{"formula": "SnGe2O6", "sg": "No. 15", "xc": "PET-MAD-S 1.6 (machine-learned potential)", "remark": "without LO-TO splitting", "maximum zone-center phonon frequency (no LO-TO splitting) [cm-1]": 960}
{"formula": "CdZn3SSe3", "sg": "R3m", "case": "+1% uniaxial strain along [1-100]", "xc": "SevenNet-l3i5 (machine-learned potential)", "average volume per atom [Å³ per atom]": 24.3}
{"formula": "BVCSn", "sg": "No. 160", "xc": "PBE+D3(BJ)", "average DOS within approximately ±0.2 eV of the Fermi level [states/eV per atom]": 0.547, "average electron speed at the Fermi level [10⁵ m/s]": 2.243}
{"formula": "Ag2AlBC2", "sg": "No. 187", "xc": "DFT-PBEsol", "average DOS within approximately ±0.2 eV of the Fermi level [states/eV per atom]": 0.243}
{"formula": "HfZrCN", "sg": "P4/mmm", "xc": "PET-OMAD-S (machine-learned potential)", "bulk elastic modulus [GPa]": 237}
{"formula": "ScIn2AlN4", "sg": "No. 25", "xc": "PET-OMat-S (machine-learned potential)", "energy relative to the ordered Pmmm structure [meV per atom]": -34.60}
{"formula": "LuHfNbAl", "sg": "Pmm2", "xc": "PET-OMat-S (machine-learned potential)", "bulk elastic modulus [GPa]": 91}
{"formula": "silver chromite", "sg": "No. 12", "case": "biaxial ε∥ = -2%, (100) plane", "xc": "MACE-MPA-0 (machine-learned potential)", "remark": "doubtful", "strain-induced change in total energy [meV per atom]": 8.516, "average in-plane normal stress (+ tensile, − compressive) [GPa]": -5.277}
{"formula": "t-tellurium", "xc": "DFT-PBEsol", "average volume per atom [Å³ per atom]": 31.8, "measured": "volume 34.00 Å³/atom (diffraction)"}
{"formula": "tungsten mononitride", "sg": "No. 186", "xc": "vdW-DF-cx", "theoretical VBM–CBM gap [eV]": 0.00}
{"formula": "WMoRu6", "sg": "No. 187", "case": "(11-20) in-plane biaxial strain of -4.5%, no out-of-plane cell relaxation", "xc": "MACE-MPA-0 (machine-learned potential)", "strain-induced change in total energy [meV per atom]": 171.7, "average in-plane normal stress (+ tensile, − compressive) [GPa]": -47.16}
{"formula": "In5Ga3N8", "sg": "No. 81", "xc": "DFT-r2SCAN", "theoretical minimum direct band gap [eV]": 0.401}
{"formula": "gallium antimonide", "sg": "No. 205", "xc": "DFT-PBEsol", "average DOS within approximately ±0.4 eV of the Fermi level [states/eV per atom]": 0.185, "energy relative to the R-3m phase [meV per atom]": -194.0}
{"formula": "Zr3O", "sg": "No. 167", "xc": "DFT (LDA)", "average DOS within approximately ±0.2 eV of the Fermi level [states/eV per atom]": 0.463}
{"formula": "spinel tin(IV) nitride", "sg": "No. 227", "xc": "PET-MAD-S 1.6+D3(BJ) (machine-learned potential)", "empirically estimated Vickers hardness [GPa]": 15.68, "polycrystalline longitudinal sound velocity [km/s]": 6.637, "transverse elastic wave velocity in the polycrystal [km/s]": 3.723, "Debye temperature from elastic constants [K]": 523.9, "measured": "nanoindentation hardness 13 GPa (polycrystal, load 0.003 N, nanoindentation)"}
{"formula": "GaAlN2", "sg": "No. 156", "xc": "GW (G₀W₀@PBE)", "theoretical minimum direct band gap [eV]": 4.046}
{"formula": "copper gallium selenide", "sg": "No. 194", "case": "biaxial ε∥ = +1.5%, (0001) plane", "xc": "DFT-PBE", "remark": "doubtful: the gap is so narrow that the bands may be crossed or inverted", "theoretical VBM–CBM gap [eV]": 0.02, "measured": "unstrained CuGaSe2 (I-42d): band gap 1.68 eV (bulk)"}
{"formula": "CaB2MnO6", "sg": "No. 148", "xc": "PBE+U", "lattice constant a [Å]": 4.772, "c [Å]": 15.86}
{"formula": "hafnium orthosilicate", "sg": "No. 3", "xc": "HSE06@PBE", "theoretical minimum direct band gap [eV]": 6.405}
{"formula": "Ni3Ag3Sn2", "sg": "No. 6", "xc": "DFT-PBEsol", "average volume per atom [Å³ per atom]": 15.3}
{"formula": "Al4PAs3", "sg": "No. 215", "xc": "PET-OMat-S (machine-learned potential)", "remark": "without LO-TO splitting", "maximum zone-center phonon frequency (no LO-TO splitting) [cm-1]": 386}
{"formula": "Ca3AsSb", "sg": "Pmm2", "case": "-1% biaxial strain in the (001) plane", "xc": "GW (G₀W₀@PBE)", "theoretical VBM–CBM gap [eV]": 1.48}
{"formula": "LaPb2NbO6", "sg": "No. 38", "xc": "DFT-PBEsol", "average volume per atom [Å³ per atom]": 17.6}
{"formula": "Ca4GeN4", "sg": "P21/c", "case": "+1.5% biaxial strain in the (010) plane", "xc": "PET-OMat-S (machine-learned potential)", "strain-induced change in total energy [meV per atom]": 3.850, "average in-plane normal stress (+ tensile, − compressive) [GPa]": 2.549}
{"formula": "SnSiO4", "sg": "No. 31", "xc": "DFT-PBE", "directionally averaged hole effective mass (harmonic mean) [mₑ]": 1.648}
{"formula": "TiNbCu4", "sg": "F-43m", "xc": "MACE-MPA-0 (machine-learned potential)", "bulk elastic modulus [GPa]": 145}
{"formula": "beta-silicon nitride", "case": "initial structure: P63/m", "xc": "GLLB-SC", "theoretical minimum direct band gap [eV]": 7.254, "measured": "Si3N4 (c (cubic), Fd-3m): band gap 4.8 eV"}
{"formula": "Ti2NbN3", "sg": "No. 139", "case": "biaxial ε∥ = +2.25%, (001) plane", "xc": "DFT-r2SCAN", "average DOS within approximately ±0.2 eV of the Fermi level [states/eV per atom]": 0.456, "strain-induced change in total energy [meV per atom]": 19.90, "average in-plane normal stress (+ tensile, − compressive) [GPa]": 13.81}
{"formula": "niobium monocarbide", "sg": "No. 216", "xc": "DFT-PBEsol", "average volume per atom [Å³ per atom]": 13.8, "measured": "NbC (Fm-3m): volume 11.16 Å³/atom (diffraction)"}
{"formula": "B2 rubidium chloride", "case": "biaxial ε∥ = +2.4%, (110) plane", "xc": "RPBE", "strain-induced change in total energy [meV per atom]": 2.752, "average in-plane normal stress (+ tensile, − compressive) [GPa]": 0.383}
{"formula": "Ga4As3Bi", "sg": "No. 25", "case": "biaxial ε∥ = +0.75%, (001) plane", "xc": "DFT-r2SCAN", "average DOS within approximately ±0.2 eV of the Fermi level [states/eV per atom]": 0.006, "strain-induced change in total energy [meV per atom]": 0.825, "average in-plane normal stress (+ tensile, − compressive) [GPa]": 0.775}
{"formula": "CoCuSnBi", "sg": "P3m1", "xc": "PET-OMat-S (machine-learned potential)", "bulk elastic modulus [GPa]": 80}